Simulation summary

Na$_{2}$SnBrI$_{3}$ (space group I4mm, tetragonal) was studied in HSE06, where its ρ$_{calc}$ equals 3.390 g/cm³, its nearest-neighbor distance averaged over all atoms equals 2.917 angstrom, its lattice parameter along the a axis equals 6.196 angstrom, its lattice parameter c equals 15.96 angstrom and its first-shell ⟨d⟩ at the Na site equals 3.789 angstrom. Within PBEsol, TaTiMn$_{4}$B$_{2}$ (space group Amm2, orthorhombic) (+2.4% strain along [100], no Poisson relaxation) is found to have a nearest-neighbor distance averaged over all atoms of 2.171 angstrom, a minimum first-shell distance around B of 2.100 angstrom and a maximum distance from B to its first-shell neighbors of 2.507 angstrom. Within LDA, NbSi (space group F-43m, cubic) (remark: doubtful: it includes the strain energy of another functional's geometry) is found to have an energy per atom referenced to the Cmmm structure of 1377 meV atom⁻¹. AsOF (space group Cc, monoclinic) (at a pressure of 2 GPa) was studied in rVV10 (remark: doubtful: two programs disagree under rVV10), where its hole conductivity effective mass (directional harmonic mean) equals 1.504 m0. K$_{2}$AlF$_{6}$ (space group P-3m1, trigonal) (at a pressure of 5 GPa) was studied in LDA, where its DOS within ~0.2 eV of E$_{F}$ equals 1.343 states/eV per atom. Within PET-OMat-S (machine-learned potential), CaAgAuSiTe$_{3}$Se (space group P1, triclinic) is found to have an atomic volume of 30.7 Å³ per atom. Within HSE12s, NiAs-type chromium(II) sulfide (constrained to the NbS lattice) is found to have a magnetic moment of 2.00 μ_B/atom. Within HSE06, Sc$_{3}$P$_{2}$Bi (space group P6$_{3}$/mmc, hexagonal) (remark: doubtful: the average over energy may be far from the value at the Fermi level itself, and can even change the other way) is found to have a DOS within ~0.4 eV of E$_{F}$ of 0.295 states/eV per atom. Within MACE-MPA-0 (machine-learned potential), Ni$_{8}$Al (space group I4/mmm, tetragonal) is found to have a c$_{44}$ of 127.2 GPa, a Poisson's ratio from the Hill-averaged bulk and shear moduli of 0.311, a longitudinal acoustic velocity (polycrystalline average) of 6.026 km/s, a transverse wave speed c$_{T}$ in a polycrystalline solid of 3.154 km/s and a θ$_{D}$ from the mean sound velocity of 471.1 K. Cr2AlInSe6 (space group Cm) (spins ferromagnetic) was studied in rev-vdW-DF2, where its atomic volume equals 23.0 Å³ per atom. Pb3CdSe4 (space group I4/mmm) was studied in HSE06, where its calculated minimum vertical band gap equals 0.733 eV and its median photon energy hν for optical transitions equals 3.072 eV. Pt$_{2}$Pd$_{2}$Co$_{5}$ (space group C2/m, monoclinic) was studied in EAM (force field), where its lowest optical-branch frequency at the BZ center (negative for an imaginary mode) equals 88.44 cm^-1. Within r2SCAN, ScHfN (space group P-6m2, hexagonal) (at a pressure of 2.5 GPa) is found to have a lattice parameter along the a axis of 3.146 angstrom, a lattice parameter c of 10.61 angstrom, a ρ$_{calc}$ of 8.670 g/cm³, a nearest-neighbor distance averaged over all atoms of 2.359 angstrom, a minimum first-shell distance around N of 2.185 angstrom and a maximum distance from N to its first-shell neighbors of 2.272 angstrom. Within rev-vdW-DF2, TeAsCl (space group P3m1) is found to have a bulk modulus K of 32 GPa. Within r2SCAN, MgSb$_{4}$O$_{8}$ (space group P-1, triclinic) is found to have a hole conductivity effective mass (directional harmonic mean) of 1.558 m0 and a median photon energy hν for optical transitions of 5.791 eV. Cu₄TeSeS₆ (space group P1, triclinic) was studied in PET-OMat-S (machine-learned potential), where its enthalpy of formation equals -0.07 eV atom⁻¹. Within PBEsol, delafossite copper indium oxide (-1.5% axial strain in the [1-100] direction) is found to have an atomic volume of 13.6 Å³ per atom. Experimentally, unstrained CuInO2 (R-3m) has a volume of 13.60 Å³/atom (diffraction). B2 strontium telluride (at a pressure of 2 GPa) was studied in rMGGAC, where its hole conductivity effective mass (directional harmonic mean) equals 0.295 m0 and its median photon energy hν for optical transitions equals 5.465 eV. BaZnSb2 (space group P4/nmm) was studied in rev-vdW-DF2, where its atomic volume equals 31.0 Å³ per atom. Heusler Co$_{2}$FeSi (shear strain of +5.4% between the [001] and [110] directions) was studied in WC, where its calculated band gap equals 0.00 eV. Within TM, Ta$_{3}$PdSi$_{3}$ (space group C2/m, monoclinic) (remark: doubtful: the average over energy may be far from the value at the Fermi level itself, and can even change the other way) is found to have a DOS within ~0.4 eV of E$_{F}$ of 0.406 states/eV per atom. Sr$_{2}$LaFe$_{3}$O$_{9}$ (space group P-3m1, trigonal) was studied in PBEsol+DMFT, where its largest lasting magnetic moment of any d shell in the paramagnetic regime equals 3.985 μB and its instantaneous d-shell moment (maximum over sites) equals 4.112 μB. Within M06-HF, Pb$_{3}$HgSSe$_{3}$ (space group Pm, monoclinic) is found to have a calculated band gap of 5.60 eV. CoCu$_{4}$In$_{7}$ (space group Cmm2, orthorhombic) was studied in r2SCAN, where its ρ$_{calc}$ equals 8.122 g/cm³, its nearest-neighbor distance averaged over all atoms equals 2.661 angstrom, its lattice parameter along the a axis equals 5.153 angstrom, its b-axis length equals 9.611 angstrom, its lattice parameter c equals 9.221 angstrom and its first-shell ⟨d⟩ at the In site equals 3.025 angstrom. Within SevenNet-l3i5 (machine-learned potential), ordered Ba$_{0.25}$Ca$_{0.75}$S (space group P4/mmm, tetragonal) is found to have an atomic volume of 26.4 Å³ per atom. HfFeIr2 (space group P4/mmm) was studied in r2SCAN+SOC, where its calculated band gap equals 0.00 eV. Sc$_{3}$GeN (space group Pm-3m, cubic) (at a pressure of 3 GPa) was studied in r2SCAN, where its DOS within ~0.2 eV of E$_{F}$ equals 0.542 states/eV per atom. Within PET-MAD-S 1.6+D3(BJ) (machine-learned potential), BAl$_{6}$P$_{2}$As$_{5}$ (space group Imm2, orthorhombic) is found to have an atomic volume of 20.6 Å³ per atom. Within PBEsol, CrC$_{2}$ (space group P6/mmm, hexagonal) (constrained to the CrB$_{2}$ lattice) is found to have a nearest-neighbor distance averaged over all atoms of 1.888 angstrom and a ⟨d$_{NN}$⟩ (C site, 3-fold coordination) of 1.708 angstrom. Within RPA@r2SCAN, lanthanum dicarbide (space group C2/m, monoclinic) (remark: doubtful: it includes the strain energy of another functional's geometry) is found to have an enthalpy of formation of -0.21 eV atom⁻¹. In the lab, LaC2 (I4/mmm) shows a formation enthalpy of -17 kcal/mol (298 K). Ni$_{5}$Si (space group Cmmm, orthorhombic) ((001) plane strained biaxially by +1.6%, remaining dimensions unchanged) was studied in r2SCAN, where its DOS within ~0.2 eV of E$_{F}$ equals 0.826 states/eV per atom, its spin polarization near E$_{F}$ equals -52.45 % and its maximum atom-resolved spin moment equals 0.434 μB. Within LDA (VWN), LuBiO2 (space group R-3m) (+1.5% uniaxial strain along [0001]) is found to have a DOS within ~0.2 eV of E$_{F}$ of 0.134 states/eV per atom.